Calculated properties

According to HISS, CaCo2SiSn (space group I4mm) has a volume of 16.8 Å³/atom.

According to BLYP, NiZn2Si (space group I4/mmm) has a volume of 14.1 Å³/atom.

At the rev-vdW-DF2 level, rhombohedral BN (-2% strain applied along the [11-20] axis) shows a volume of 8.8 Å³/atom. As measured, unstrained BN (F-43m) has a volume of 5.91 Å³/atom (diffraction).

According to DFT-PBEsol, NiAs-type RhBi (space group P63/mmc) has a volume of 20.6 Å³/atom. Experimentally, RhBi (P63/mmc) has a volume of 20.55 Å³/atom (diffraction).

At the B1WC level, K4ZnSb2 (space group R-3m) shows a volume of 42.0 Å³/atom.

At the SevenNet-0 (machine-learned potential) level, Pb4SiGe3 (space group P3m1) shows a volume of 33.8 Å³/atom.

At the DFT-r2SCAN level, Cs2RbTlCl4 (space group I4/mmm) (+1% strain applied along the [001] axis) shows a volume of 39.3 Å³/atom.

According to EAM (force field), Mo (space group P6/mmm) (remark: doubtful: it relaxed to a cell whose proportions differ from the given one's by over 8%) has a volume of 16.9 Å³/atom. Experimentally, Mo (Im-3m) has a volume of 15.58 Å³/atom (diffraction).

At the DFT-HSE06 level, GeSi3 (space group Cm) shows a volume of 20.7 Å³/atom.

At the DFT (LDA) level, RbCuZnSe2 (space group Cmme) shows a volume of 24.0 Å³/atom.

At the DFT-PBEsol level, Sr2CuInO3S (space group P4/nmm) (-0.8% (001) biaxial strain) shows a volume of 15.8 Å³/atom.

At the MACE-MPA-0 (machine-learned potential) level, Sr2NiAl2Ga (space group P-6m2) shows a volume of 25.5 Å³/atom.